Simulation summary

Calculations on Ag5CuSn2 (Pm) with MACE-MPA-0 (machine-learned potential) yield a volume of 19 A^3/atom.

Calculations on BiSbTe₃ (C2/m, #12) with PBE+D3(BJ) (remark: doubtful) yield a mean density of states in a window of roughly ±0.2 eV centred on EF of 0.044 states/eV per atom.

Calculations on ordered Hf₀.₅Ti₀.₅Si₂N₄ (Pm, #6) with PET-OMAD-S (machine-learned potential) yield a frequency of the lowest Γ-point optical mode (negative values denote imaginary frequencies) of 98.94 cm^-1.

Calculations on BaSrTi2O6 (Fm-3m) with BLYP yield a directionally averaged hole effective mass (harmonic mean) of 1.147 m_e.

Calculations on Cd4SnS3Te2 (I4mm) (at 1.5 GPa) with DFT (PBE) yield a mean density of states in a window of roughly ±0.2 eV centred on EF of 0.167 states/eV per atom.

Calculations on tin tetrachloride (P2/c, #13) with r2SCAN meta-GGA (remark: doubtful: it includes the strain energy of another functional's geometry) yield a formation energy from the elements of -1.1 eV/atom.

Calculations on TiCu (P4/mmm) with DFT (PBE) yield a volume of 15 A^3/atom. Experimentally, it has a volume of 14.08 Å³/atom (diffraction).

With r2SCAN meta-GGA, we obtain for Li2TaNbO6 (R3) a calculated minimum direct energy gap of 4.544 eV.

With revPBE, we obtain for Cd2TiMnO6 (P4/mmm) a net spin moment of 0.3 μB per atom.

Calculations on MgCdTe2 (P-4m2) with PBE0@PBE yield a calculated minimum direct energy gap of 2.974 eV.

With DFT (PBEsol), we obtain for ZrVSi4 (P2/c) a ρ_calc of 4.896 g/cm³, an average nearest-neighbor distance of 2.508 Å, a unit-cell parameter a of 4.810 Å, a unit-cell edge length b of 8.589 Å, a cell parameter along the c axis of 4.804 Å and a ∠(a, c) of the conventional cell of 119.6 deg.

Calculations on bct tin (I4/mmm, #139) with PET-OMat-S (machine-learned potential) yield an elastic constant C44 of 4.03 GPa, a VRH Poisson's ratio of 0.429, a vL (polycrystal) of 2.891 km/s, a shear sound speed (polycrystalline) of 1.019 km/s and a θD from elastic constants of 113.7 K. Experiment gives Sn (I41/amd) a Poisson's ratio of 0.36, a longitudinal speed of sound of 3380 m/s (293 K) and a transverse speed of sound of 1.67 km/s (293 K, isotropic solid). Experiment gives Sn (white, I41/amd) a Debye temperature of 195 K (calorimetric, low-temperature limit).

With DFT (PBEsol), we obtain for CaCuF₄ (I4/mcm, #140) a ρ_calc of 4.017 g/cm³, an average nearest-neighbor distance of 1.970 Å, a unit-cell parameter a of 5.383 Å, a cell parameter along the c axis of 10.25 Å and an average of the 4 shortest interatomic distances from the Cu site of 1.896 Å. Measurements on it find a = 5.377, c = 10.32 Å (diffraction).

With PBE+D3(BJ), we obtain for 3R-NbSe2 (R3m) a mean density of states in a window of roughly ±0.2 eV centred on EF of 0.870 states/eV per atom, an average vF of 2.613 10⁵ m/s, an unscreened plasma energy averaged over polarisation directions of 3.059 eV, a ħω_p,ab of 3.440 eV, an unscreened plasma frequency along c of 2.099 eV and an orientation-averaged ρλ product of 15.99 10⁻¹⁶ Ω m². Experimentally, NbSe2 (P63/mmc) has a plasma energy of 2.71 eV (in the basal plane, conductivity sum rule to 8) and a plasma energy of 1.21 eV (along c, conductivity sum rule to 8).

Calculations on a sheet of Bi2Te2S with DFT (PBE) yield a conduction band minimum below the vacuum level of 4.5 eV.

With PET-OMAD-S (machine-learned potential), we obtain for cesium copper tribromide (C222₁, #20) (-1.5% biaxial strain in the (010) plane) a volume of 29 A^3/atom. Experimentally, unstrained CsCuBr3 (C2221) has a volume of 30.98 Å³/atom (diffraction).

With PET-OMAD-S (machine-learned potential), we obtain for SnPb4SeTe4 (R3m) a volume of 32 A^3/atom.

Calculations on FePb₂TaO₆ (C2/m, #12) with DFT (PBEsol) yield a largest on-site spin moment of 3.960 μB. In the lab, FePb2TaO6 (alloy, R3m) shows an ordered moment of 3.08 μB (for Fe, 10 K, neutron powder diffraction).

With DFT (PBE), we obtain for ordered K₀.₅Li₀.₅TaO₃ (Pmm2, #25) (+0.8% uniaxial strain along [010]) a volume of 13 A^3/atom.

With Buckingham (force field), we obtain for titanium dioxide-II (-1% biaxial strain in the (010) plane) a strain energy per atom of 2.331 meV per atom and an average in-plane stress (tensile positive) of -3.771 GPa.

Calculations on NiSi2 (Fm-3m) (at 3 GPa) with r2SCAN meta-GGA yield a frequency of the lowest Γ-point optical mode (negative values denote imaginary frequencies) of 329.8 cm^-1.

With HSE06@PBE, we obtain for CdHg₂Te₃ (C2, #5) (+1.5% uniaxial strain along [100], other dimensions held) a calculated bandgap energy of 0.8 eV.

Calculations on L10 FeNi (P4/mmm, #123) (-3% uniaxial strain along [110]) with DFT-LDA yield a volume of 10 A^3/atom. In experiments on unstrained FeNi (P4/mmm), the volume is 11.49 Å³/atom (diffraction).

With DFT (PBEsol), we obtain for a free-standing 2D crystal of BiSb₃Se₆ (remark: doubtful: the cells may differ in a second way, such as a distortion that only some of them made, so their differences needn't come from the stated change) an IP of 5.2 eV.